{"compound": "BaSiN2", "space_group": "Cmce", "method": "G0W0 from r2SCAN", "calculated G0W0 band gap [eV]": 4.62, "experiment": "band gap 4.1 eV (powder, diffuse reflectance)"}
{"compound": "(31-3) Ti5Nb2Mo5 surface", "space_group": "C2/m", "method": "r2SCAN meta-GGA", "work function φ [eV]": 4.53}
{"compound": "Ti3MoNi", "space_group": "Cmcm", "method": "r2SCAN meta-GGA", "compression modulus [GPa]": 159}
{"compound": "Tl7AgTi8W8O40F8", "space_group": "Cm", "method": "r2SCANh", "heat of formation [eV per atom]": -2.54}
{"compound": "(210) Ho2InSe surface", "space_group": "P4/nmm", "method": "r2SCAN meta-GGA", "remark": "perhaps lowered by a distortion", "surface formation energy [J m⁻²]": 0.74}
{"compound": "TiNb4C4", "space_group": "C2", "method": "r2SCAN meta-GGA", "heat of formation [eV per atom]": -0.73}
{"compound": "(0001) Ge3As2Te6 surface", "space_group": "R-3m", "method": "r2SCAN+D4", "surface formation energy [J m⁻²]": 0.14}
{"compound": "(10-1) LaNi3PdGa surface", "space_group": "P2/m", "system": "no spin", "method": "r2SCAN meta-GGA", "surface formation energy [J m⁻²]": 1.67}
{"compound": "silicon monotelluride (SiTe)", "space_group": "R3m", "system": "(11-20) surface", "method": "r2SCAN meta-GGA", "surface formation energy [J m⁻²]": 0.31}
{"compound": "(010) Sr7Sn3O2 surface", "space_group": "Cmmm", "method": "r2SCAN meta-GGA", "work function φ [eV]": 3.13}
{"compound": "(021) beta-TiCu3 surface", "method": "r2SCAN meta-GGA", "surface formation energy [J m⁻²]": 1.83}
{"compound": "PbPd8O2(Se2O5)7(SeO3)", "space_group": "P1", "method": "HSE06+D3", "V/N [Å³/atom]": 14.6}
{"compound": "CsV5Se8", "space_group": "C2/m", "method": "r2SCAN+rVV10", "crystallographic density Dx [g/cc]": 5.56, "decomposition energy (negative if stable) [meV/atom]": 1, "cohesive energy [eV per atom]": 4.45, "density of states at the Fermi level [per eV per atom]": 0.23}
{"compound": "Mg2Ag5Sn", "space_group": "Pbam", "method": "MS2", "total magnetic moment per atom [μB per atom]": 0.00}
{"compound": "(111) ZrNi2Rh surface", "space_group": "P4/mmm", "method": "RPBE", "remark": "on (111), O next to Zr, H to Rh and Zr", "RPBE energy barrier for H2O dissociation from the molecularly adsorbed state [eV]": 0.41, "DFT-RPBE transition state energy for dissociative chemisorption of H2O [eV]": -0.13}
{"compound": "Th2PI2", "space_group": "P-3m1", "method": "r2SCAN+D4", "total magnetic moment per atom [μB per atom]": 0.00}
{"compound": "(111) La2Rh6P surface", "space_group": "Fm-3m", "method": "r2SCAN meta-GGA", "work function φ [eV]": 3.80}
{"compound": "L12 VIr3", "method": "DFT (PBEsol)", "V/N [Å³/atom]": 13.7, "experiment": "volume 13.85 Å³/atom (diffraction)"}
{"compound": "Mg15TiSi8O32", "space_group": "R-3m", "method": "r2SCAN0", "remark": "the magnetic order is undecided", "largest atom-resolved magnetic moment [μB]": 1.29, "μ_0M_s [T]": 0.04}
{"compound": "La5PdSe4", "space_group": "I4/mmm", "method": "r2SCAN+rVV10", "V/N [Å³/atom]": 28.1}
{"compound": "ZrNiPb", "space_group": "F-43m", "method": "r2SCAN+rVV10", "crystallographic density Dx [g/cc]": 10.08, "decomposition energy (negative if stable) [meV/atom]": -116, "cohesive energy [eV per atom]": 5.17}
{"compound": "CaPb3Se4", "space_group": "Cmmm", "method": "r2SCAN meta-GGA", "crystallographic density Dx [g/cc]": 7.05, "decomposition energy (negative if stable) [meV/atom]": 14, "cohesive energy [eV per atom]": 3.65}
{"compound": "(10-10) Ca4RuO6 surface", "space_group": "R-3c", "method": "r2SCAN meta-GGA", "surface formation energy [J m⁻²]": 1.24}
{"compound": "ordered InAs0.75P0.25", "space_group": "Pmm2", "method": "r2SCAN meta-GGA", "shear elastic modulus [GPa]": 30, "Young modulus [GPa]": 78}
{"compound": "MnCoRu14", "space_group": "P4/mmm", "method": "r2SCAN meta-GGA", "largest atom-resolved magnetic moment [μB]": 3.22, "μ_0M_s [T]": 0.00, "magnitude of the spin polarisation P at the Fermi energy [%]": 0.00, "energy by which FM order is favored over the best competing order [meV per magnetic atom]": -14}
{"compound": "Cd3Zn8BeTe12", "space_group": "P1", "method": "HSEsol", "calculated band gap [eV]": 2.14}
{"compound": "Bi12GeO20", "space_group": "I23", "system": "interstitial Li", "method": "the study of a defect (r2SCAN, against HSE06's band edges, with one trapped carrier's self-interaction removed)", "formation energy of the defect with the Fermi level at mid-gap, under growth conditions that favour it [eV]": 0.57, "formation energy of the interstitial with the Fermi level at midgap, referenced to the pure element [eV]": -1.58}
{"compound": "open-framework silicon (Si24)", "space_group": "Cmcm", "method": "derived from HSE06, and from the study of doping limits (r2SCAN, against HSE06's band edges)", "doping-limit window width [eV]": 3.30}
{"compound": "La5Ge3N", "space_group": "I4/mcm", "system": "(112) surface", "method": "r2SCAN+rVV10", "surface formation energy [J m⁻²]": 0.99}
{"compound": "(510) Zr5O2 surface", "space_group": "C2/c", "method": "r2SCAN meta-GGA", "work function φ [eV]": 3.68}
{"compound": "Sc3Tc", "space_group": "P6_3/mmc", "method": "r2SCAN+rVV10", "heat of formation [eV per atom]": -0.03}
{"compound": "ordered MgSn0.5Ge0.5As0.0625P1.9375", "space_group": "P1", "method": "r2SCANh", "calculated E_gap with SO coupling [eV]": 2.33, "crystallographic density Dx [g/cc]": 3.27, "decomposition energy (negative if stable) [meV/atom]": 7}